With BEEF-vdW, we obtain for Sr5Se4Te (Immm) a theoretical minimum direct band gap of 2.370 eV.

With DFT (r2SCAN), we obtain for cubic Mg<sub>3</sub>HgS<sub>4</sub> (P-43m) (+1% biaxial strain in the (110) plane) a theoretical minimum direct band gap of 2.302 eV.

Calculations on rock-salt SrO (Fm-3m) (+2.25% uniaxial strain along [001]) with DFT (LDA) yield a theoretical minimum direct band gap of 3.114 eV. Experiment gives SrO (Fm-3m) a smallest direct gap of 5.79 eV (at X, at an unstated temperature, by optical measurements, on a single crystal).

Calculations on orthorhombic germanium(IV) sulfide (Pnnm) with HISS yield a theoretical minimum direct band gap of 1.416 eV.

With optB86b-vdW, we obtain for MgPb3Sn2Se6 (P3m1) (remark: doubtful: the gap is so narrow that the bands may be crossed or inverted) a theoretical minimum direct band gap of 0.086 eV.

Calculations on cubic cerium(IV) oxide (+1.5% shear strain between [001] and [110]) with optB88-vdW yield a theoretical minimum direct band gap of 1.085 eV. Measurements on unstrained CeO2 (cubic fluorite, Fm-3m) find a smallest direct gap of 3.27 eV (powder, UV-vis absorption).

Calculations on GeSi7 (Amm2) with HISS yield a theoretical minimum direct band gap of 1.489 eV.

Calculations on CaFe2O4-type strontium indium oxide with PBE0 yield a theoretical minimum direct band gap of 4.259 eV. As measured, it has an optical gap of 3.8 eV (from a Tauc plot, at an unstated temperature, by diffuse reflectance, on a powder).

Calculations on trigonal lithium hexafluorogermanate (P-31m) (on the lattice of Li2SnF6) with DFT-PBEsol yield a theoretical minimum direct band gap of 5.949 eV.

With HSE06+D3(BJ), we obtain for berndtite (tin(IV) sulfide) (P-3m1) a theoretical minimum direct band gap of 2.782 eV. Experimentally, it has a smallest direct gap of 2.88 eV (CdI2 type (C6), direct transition, optical absorption).

With TPSSh, we obtain for stannite Cu2HgSnSe4 (I-42m) a theoretical minimum direct band gap of 0.177 eV. Experiment gives it a band gap of 0.17 eV (tetragonal).

Calculations on hexagonal Ge<sub>2</sub>Bi<sub>2</sub>Te<sub>5</sub> (P-3m1) with r²SCAN+rVV10 yield a theoretical minimum direct band gap of 0.814 eV.

Calculations on Sc2SbAsO6 (R3m) (+1.6% biaxial strain in the (10-10) plane) with DSH yield a theoretical minimum direct band gap of 6.282 eV.

With AK13, we obtain for tetragonal Rb<sub>2</sub>CdZrO<sub>4</sub> (I-4) (on the lattice of K2CdZrO4) a theoretical minimum direct band gap of 5.404 eV.

With N12, we obtain for brookite TiO2 (Pbca) (+6.75% shear strain between [100] and [001]) a theoretical minimum direct band gap of 2.377 eV. In the lab, unstrained TiO2 (brookite, Pbca) shows a band gap of 3.0 eV.

Calculations on monoclinic BaCdH<sub>2</sub>O<sub>2</sub>F<sub>2</sub> (Pm) with LC-ωPBE yield a theoretical minimum direct band gap of 10.53 eV.

Calculations on Hf2SSe3 (P-1) with CAM-B3LYP yield a theoretical minimum direct band gap of 3.706 eV. As measured, Hf2SSe3 (alloy, P-3m1) has a band gap of 1.35 eV (300 K, optical absorption edge).

Calculations on BNbO4 (F-43m) with DD-PBE0 yield a theoretical minimum direct band gap of 8.289 eV.

Calculations on tetragonal HgZn<sub>4</sub>S<sub>5</sub> (I-4) (+1.6% biaxial strain in the (001) plane, other dimensions held) with r²SCAN0 yield a theoretical minimum direct band gap of 3.361 eV.

Calculations on Cl3F (Cmc21) with DSH yield a theoretical minimum direct band gap of 7.255 eV.

With hybrid DFT (HSE06), we obtain for monoclinic K<sub>2</sub>TlInBr<sub>4</sub> (P2/m) a theoretical minimum direct band gap of 3.604 eV.

Calculations on monoclinic Sc<sub>2</sub>GaN<sub>3</sub> (P2/m) (on the lattice of Sc2AlN3) with DFT-PBEsol yield a theoretical minimum direct band gap of 0.478 eV.

With hybrid DFT (HSE06), we obtain for Bi12SnO20 (I23) (-3.6% uniaxial strain along [111], other dimensions held) a theoretical minimum direct band gap of 3.996 eV, an energy relative to the unstrained structure of 6.548 meV/atom and a tension-positive uniaxial stress of -3.684 GPa.

With r²SCAN+D3(BJ), we obtain for monoclinic BiSbSeTe<sub>2</sub> (P2/m) (+1.5% uniaxial strain along [010]) a theoretical minimum direct band gap of 0.288 eV.

With hybrid DFT (HSE06), we obtain for rhombohedral CdInAsS (R3m) (+0.75% uniaxial strain along [0001]) a theoretical minimum direct band gap of 0.839 eV, an energy relative to the unstrained structure of 0.345 meV/atom and a tension-positive uniaxial stress of 0.647 GPa.

With evGW0@PBEsol, we obtain for tetragonal beryllia (I4/m) a theoretical minimum direct band gap of 9.471 eV. Measurements on BeO (wurtzite, P63mc) find a band gap of 10.6 eV.

With r²SCAN+SOC, we obtain for rhombohedral In<sub>2</sub>GaAlN<sub>4</sub> (R3m) a theoretical minimum direct band gap of 0.864 eV.

With MN12-L, we obtain for orthorhombic Fr<sub>2</sub>CuAgO<sub>4</sub> (Amm2) (+3% uniaxial strain along [100], other dimensions held) a theoretical minimum direct band gap of 1.571 eV.

With HSEsol, we obtain for rhombohedral Cs<sub>2</sub>K<sub>2</sub>ZnP<sub>2</sub> (R-3m) (+0.75% biaxial strain in the (11-20) plane) a theoretical minimum direct band gap of 1.764 eV.

With DFT (r2SCAN), we obtain for wurtzite aluminium antimonide a theoretical minimum direct band gap of 1.400 eV. When AlSb (F-43m) is measured, the smallest direct gap is 2.22 eV (300 K, optical).

Calculations on tetragonal Cu<sub>4</sub>TiSe<sub>4</sub> (I-42m) (on the lattice of Cu4TiS4) with HISS+SOC yield a theoretical minimum direct band gap of 2.688 eV. In the lab, unstrained Cu4TiSe4 (cubic, sulvanite-related 2x2x2 superstructure, F-43c) shows a smallest direct gap of 1.31 eV (powder, diffuse reflectance).

Calculations on Na6Ga2As3P (Cm) with hybrid DFT (HSE06) yield a theoretical minimum direct band gap of 1.535 eV.